Calculated properties

## ordered Sc$_{0.8}$In$_{0.2}$N in I4/mmm
DFT-r2SCAN results
average electron effective mass: 0.28 mₑ

## C1 Ge5 in P-62m
DFT-PBE results
DOS near E$_F$ (about ±0.4 eV): 0.074 states/eV per atom

## Mo1 S1 Se3 W1 in P3m1, neutral tungsten vacancy (VW), 24-atom cell, from the pure elements
DFT (LDA) results
remark: doubtful: it includes the strain energy of another functional's geometry
defect formation enthalpy ΔH$_f$: 4.71 eV

## triclinic RuP$_4$(001), 11.7 Å film
DFT-r2SCAN results
conduction band minimum below the vacuum level: 4.70 eV

## orthorhombic NiGe in Pnma
DFT-PBEsol results
atomic volume: 13.1 A^3/atom
experiment: volume = 13.40 Å³/atom (diffraction)

## ordered WSe$_{1.25}$Te$_{0.75}$ in Pm, iron substitutional on tungsten (FeW) (site 2 of 4), 1 in 8
rVV10 results
a-axis length: 5.969 Å
b-axis lattice constant: 3.445 Å
c-axis length: 13.64 Å
average of the 6 shortest interatomic distances from the doping site: 2.575 Å
atomic volume change ΔΩ/Ω$_0$: -0.158 %

## Ca2 N1(11-20) in R-3m, 3.6 Å film
WC results
remark: doubtful: it includes the strain energy of another functional's geometry
surface energy γ: 0.82 J m-2

## ordered In$_{0.75}$Al$_{0.25}$N in Pmmm
DFT-PBEsol results
atomic volume: 11.9 A^3/atom

## ordered Zn$_{0.25}$Cd$_{0.75}$O in Pm-3m
DFT-r2SCAN results
crystallographic density D$_x$: 7.851 g/cm³
mean nearest-neighbour distance: 2.311 Å
a-axis length: 4.621 Å
average distance from Cd to its 6 nearest neighbors: 2.311 Å
average distance from Zn to its 6 nearest neighbors: 2.311 Å

## Al1 As7 In6 in I-4m2, neutral arsenic interstitial (As$_\text{i}$), 28-atom cell, from the pure elements
DFT-PBE results
remark: doubtful: it includes the strain energy of another functional's geometry
defect formation enthalpy ΔH$_f$: 2.95 eV

## Al1 Ga4 In1 N6(010) in Cm, 14.7 Å film
DFT-PBE results
computed electronic band gap: 1.59 eV

## ordered AlAs$_{0.5}$P$_{0.5}$ in P-4m2
GW (G0W0 from PBE) results
computed electronic band gap: 1.83 eV